Calculated properties

Calculations on FeZrTe [F-43m] with r²SCAN yield a mean atomic volume of 18.5 Å3/atom.
Measurements on MoO3 (orthorhombic, Pnma) find a density of 4.69 g/cm³ and a cohesive energy of 2136 kJ/mol (atomization energy at 0 K). With r²SCAN, we obtain for MoO3 [P212121] a density of 4.37 g/cm^3, an energy above the convex hull of competing phases of -32 meV/atom and an energy of cohesion of 5.61 eV per atom.
Calculations on CdSrO2 [Fd-3m] with HSE06 yield a HSE06 conduction-band complexity factor of 1, a HSE06 electron effective mass along the lightest direction of 0.30 m₀, a largest principal electron effective mass (HSE06) of 0.30 m₀, a smallest HSE06-calculated vertical energy difference between the electron band and the next band near the CB edge of 2.38 eV, an assured HSE06 conduction-band complexity factor of 1 and an assured HSE06 electron DOS effective mass of 0.29 m₀.
Calculations on Si2OS3 [C2] with a learned potential, harmonic, on a structure that the potential relaxed and DFT didn't yield a lowest Γ-point optical phonon frequency from a machine-learned potential (negative if imaginary) of 114 cm^-1, a highest Γ-point phonon frequency without LO-TO splitting (machine-learning potential) of 980 cm^-1, a lowest cell-doubling zone-boundary phonon frequency (MLIP, imaginary modes shown as negative) of 44 cm^-1, a largest imaginary phonon frequency from a machine-learning potential (given as negative, 0 if none) of 0 cm^-1, a highest phonon frequency from a machine-learned interatomic potential of 1064 cm^-1 and a first moment of the normalised phonon DOS from a machine-learned potential of 374 cm^-1.
With r2SCAN+rVV10, we obtain for SnNaN [P63mc] a modulus of rigidity of 26 GPa and a modulus of elasticity of 69 GPa.
With Meep, on r2SCAN with the gap of HSE06, we obtain for Ge2As2S7 [P-1] a WGP extinction ratio at 193 nm of 34.7 dB and a wire-grid polarizer transmittance at 193 nm of 24 %.
With r²SCAN, we obtain for CrZnKO4F [P-1] a bulk modulus B_0 of 38 GPa.
Calculations on Sn5Te6 [R-3m] with r²SCAN yield a modulus of rigidity of 10 GPa and a modulus of elasticity of 28 GPa.
Calculations on Ba7PbMn6O20 [Cm] (temperature: 300) with Boltzmann equation in PET-OMat, on a structure that the potential relaxed and DFT didn't yield a mean lattice thermal conductivity κ_L at 300 K (BTE, machine learning potential) of 1.16 W/(m·K), a MLIP-BTE lattice thermal conductivity κ_L in the best-conducting direction at 300 K of 1.47 W/(m·K), a phonon thermal conductivity κ_ph in the direction where it is lowest, from the Boltzmann equation with an ML potential at 300 K of 0.76 W/(m·K), a κ_L anisotropy (max/min) at 300 K from the phonon BTE with an ML potential of 1.93, an average isotopically pure lattice thermal conductivity at 300 K (BTE, machine-learning potential) of 1.16 W/(m·K) and a phonon ⟨Γ/ω⟩ at 300 K (MLIP, BTE) of 3.71 %.
With r2SCAN, at 300 K with vibrations, we obtain for spinel Co2ZnO4 an equilibrium volume at 300 K (r2SCAN + phonons) of 9.44 Å3/atom.
With AMSET without the carriers' screening of phonons (r2SCAN's bands fitted to HSE06's, with spin-orbit coupling), we obtain for SnTe [Pnma] (temperature: 600, bands: hse06, carriers: electrons, doping: 19) a polar optical phonon scattering rate of electrons in the pure crystal at 600 K of 58.8 per ps and a Seebeck coefficient calculated with AMSET at 600 K and an electron concentration of 10¹⁹ cm⁻³ of -284 μV K⁻¹.
With r2SCAN+rVV10, we obtain for LaTlSe2 [R-3m] a density of 6.55 g/cm^3, an energy above the convex hull of competing phases of -7 meV/atom and an energy of cohesion of 4.63 eV per atom.
Calculations on NiSiO3 [C2/c] with r2SCAN+U yield a modulus of rigidity of 61 GPa and a modulus of elasticity of 157 GPa.
Calculations on NiLi2Si [P42/mmc] with r²SCAN yield a bulk modulus B_0 of 91 GPa.
With r²SCAN, we obtain for orthorhombic CaGeO3 perovskite a calculated E_g of 2.83 eV.
Calculations on Nb3ScO6 [P6322] with HSE06 yield a calculated minimum direct energy gap of 1.91 eV.
With r²SCAN, we obtain for Ba2C12HF [P-6m2] a phonon-limited resistivity along the most conductive direction at 300 K of 6.64 micro-ohm cm.
With Meep, on r2SCAN, we obtain for Hg2HfDy [Fm-3m] a dense-line contrast of the mask of 95.0 % and a reticle-induced offset in best focus between two pitches of 7.8 nm.
With r²SCAN, we obtain for AlW2Si3 [P4mm] a mean atomic volume of 13.8 Å3/atom.
With r²SCAN, we obtain for YGeSi [Cmcm] a formation energy from the elements of -0.60 eV per atom.
Calculations on the (100) surface of RbTaN2 [I-42d] with r²SCAN yield a surface formation energy of 1.67 J/m^2.
With r²SCAN, we obtain for MoSr3O6 [P21/c] a bulk modulus B_0 of 103 GPa.
Calculations on CaPo [P63/mmc] (temperature: 900, bands: hse06, carriers: electrons, doping: 19) with phonons at Γ and the response to a field (r2SCAN+rVV10) yield a relative permittivity ε_r (static, AMSET input) of 12.1 and an effective POP energy of 24 meV.
With isotropic Eliashberg theory in r2SCAN, we obtain for L21 Zn2AuAg a superconducting transition temperature from isotropic Eliashberg theory of 0.3 K.
With r²SCAN, we obtain for BaCsSb [P4/nmm] a bulk modulus B_0 of 13 GPa.
Calculations on Sc2Ge2O7 [P43212] with HSE06 yield a calculated minimum direct energy gap of 5.97 eV.
Calculations on Rh3Cr [P63/mmc] with r²SCAN yield a density of 11.09 g/cm^3, an energy above the convex hull of competing phases of 25 meV/atom, an energy of cohesion of 5.08 eV per atom and a density of states at the Fermi energy of 1.02 per eV per atom.
With r2SCAN+rVV10, we obtain for GaCsTe2 [C2/c] a density of 4.77 g/cm^3, an energy above the convex hull of competing phases of 29 meV/atom and an energy of cohesion of 3.05 eV per atom.
Calculations on ThCuTlTe3 [Cmcm] (temperature: 300) with Boltzmann equation in PET-MAD, on a structure that the potential relaxed and DFT didn't yield a mean lattice thermal conductivity κ_L at 300 K (BTE, machine learning potential) of 0.82 W/(m·K), a MLIP-BTE lattice thermal conductivity κ_L in the best-conducting direction at 300 K of 1.20 W/(m·K), a phonon thermal conductivity κ_ph in the direction where it is lowest, from the Boltzmann equation with an ML potential at 300 K of 0.33 W/(m·K), a κ_L anisotropy (max/min) at 300 K from the phonon BTE with an ML potential of 3.63, an average isotopically pure lattice thermal conductivity at 300 K (BTE, machine-learning potential) of 0.83 W/(m·K) and a phonon ⟨Γ/ω⟩ at 300 K (MLIP, BTE) of 3.07 %.
Measurements on Ga2Te5 (I4/m) find a smallest direct gap of 1.36 eV (film, optical absorption corrected for scattering). With HSE06, we obtain for Ga2Te5 [I4/m] a calculated minimum direct energy gap of 1.56 eV.
With Boltzmann equation in r2SCAN, we obtain for Ba6HfO8 [Fm-3m] a Wigner coherence term as a fraction of the total lattice thermal conductivity at 300 K (r2SCAN, Boltzmann transport) of 20.85 %, a lattice thermal conductivity anisotropy ratio κ_max/κ_min at 300 K (BTE, r2SCAN) of 1.00, a r2SCAN BTE phonon thermal conductivity κ_ph in the direction of poorest heat conduction at 300 K of 1.84 W/(m·K), a r2SCAN BTE mode-averaged phonon linewidth normalized by frequency at 300 K of 5.52 % and an average κ_L (r2SCAN, 300 K) of 1.8 W/(m·K).
Calculations on Mo9In2Na2Se11 [C2/c] with HSE06 yield a mean atomic volume of 22.7 Å3/atom.